DFT results

crystal  symmetry  system  functional  remark  result  lab value
Ni6NbSi  P4/mmm, No. 123  -  PET-OMat-S (machine-learned potential)  -  formation energy -0.34 eV per atom  -
tetragonal InTe  I4/mcm, No. 140  -  HISS  -  calculated smallest direct gap 0.476 eV; median energy of the optical transitions 3.494 eV  band gap 0.4 eV (tetragonal TlSe-type, 77 K, scanning tunnelling spectroscopy)
Pb4GeSe3Te2  R-3m, No. 166  -  LDA  doubtful: the gap is so narrow that the bands may be inverted  mean electron effective mass 0.10 electron masses  -
PdNb2Se6  C2/m  -0.5% biaxial strain in the (100) plane  r2SCAN+D3(BJ)  -  longest distance from Se to its first shell of neighbours 2.736 Å; strain normal to the (100) plane 0.286 %  -
CSe2  P4_2/mnm, No. 136  -  rVV10  -  volume 29.5 Å³ per atom  -
L10 FePt  -  (001) biaxial strain, ε = +1.6%  PET-OMat-S (machine-learned potential)  not the ground state  volume 13.1 Å³ per atom  unstrained FePt (P4/mmm): volume 13.70 Å³/atom (diffraction)
InScY2N4  C2/m, No. 12  -  PET-OMat-S+D3(BJ) (machine-learned potential)  -  shear modulus (Hill average) 106.1 GPa; Young's modulus (Hill average) 263.0 GPa; Poisson's ratio (Hill average) 0.239; longitudinal speed of sound in a polycrystal 7.066 km/s; transverse speed of sound in a polycrystal 4.136 km/s; elastic Debye temperature 578.1 K  -
NbMoSnC  P-3m1  -  HSE06  -  calculated band gap 0.00 eV  -
1T-PtS2  -  [11-20]–[0001] shear strain: +6.75%  TASK  -  mean electron effective mass 0.34 electron masses  -
SrCa3Ir2Ag2N2  Cmmm  -  LDA  doubtful: it includes the strain energy of another functional's geometry  energy relative to the Fmmm order -10.58 meV/atom  -
CuSmO3  Pm-3m, No. 221  -  TM  -  volume 10.9 Å³ per atom  -
Ti2CN  P-3m1, No. 164  P-3m1 ordering, 100% unlike pairs  r²SCAN  -  volume 9.9 Å³ per atom  -